Calculated properties

trigonal ScCu2InO4 (space group P-3m1), substitutional N on the O site (site 2 of 2), 6.25% N-doped / LDA / lattice parameter a: 3.223 Å / unit cell dimension c: 11.35 Å / mean shortest interatomic distance from the doping site: 1.767 Å / relative change in volume per atom: 0.146 %
jacutingaite (Pt2HgSe3), substitutional Au on the Pt site (6-fold site), 12.5% Au-doped / r²SCAN / lattice parameter a: 7.487 Å / unit cell dimension c: 5.361 Å / average bond length at the dopant site (6 nearest neighbors): 2.639 Å / relative change in volume per atom: 0.763 %
orthorhombic BaPbZr2O6 (space group Pmm2), substitutional Lu on the Ba site, 1/4 substitution / PBE / lattice parameter a: 4.226 Å / length of lattice vector b: 8.458 Å / unit cell dimension c: 4.205 Å / average bond length at the dopant site (12 nearest neighbors): 2.856 Å / relative change in volume per atom: -0.627 %
TlGaSeTe (space group P4/mbm) / PBE / lattice parameter a: 8.440 Å / unit cell dimension c: 6.731 Å / crystal density: 6.659 g/cc / average nearest-neighbor distance ⟨dNN⟩: 2.725 Å / shortest interatomic distance d_min: 2.474 Å
rhombohedral Ga5N2P2As (space group R3m) / LDA / lattice parameter a: 3.576 Å / unit cell dimension c: 44.54 Å / crystal density: 5.186 g/cc / average nearest-neighbor distance ⟨dNN⟩: 2.113 Å / shortest interatomic distance d_min: 1.927 Å
orthorhombic Sb2SSeI2 (space group Pmn21), substitutional Mg on the Sb site (3-fold site), 1/8 substitution / PBE+D3(BJ) / lattice parameter a: 4.013 Å / length of lattice vector b: 8.669 Å / unit cell dimension c: 10.26 Å / average bond length at the dopant site (3 nearest neighbors): 2.593 Å / relative change in volume per atom: -0.349 %
FeB-type TiSi (space group Pnma) / PBEsol / lattice parameter a: 6.456 Å / length of lattice vector b: 3.621 Å / unit cell dimension c: 4.963 Å / crystal density: 4.348 g/cc / average nearest-neighbor distance ⟨dNN⟩: 2.467 Å / shortest interatomic distance d_min: 2.391 Å [measured: a = 6.55, b = 3.64, c = 4.99 Å (published cell of synthetic TiSi, on the paper's own axes), density 4.34 g/cm³ (FeB type)]
B2 IrAl (space group Pm-3m), substitutional Sn on the Al site, 1/16 substitution / PBEsol / lattice parameter a: 3.010 Å / average bond length at the dopant site (8 nearest neighbors): 2.655 Å / relative change in volume per atom: 1.952 %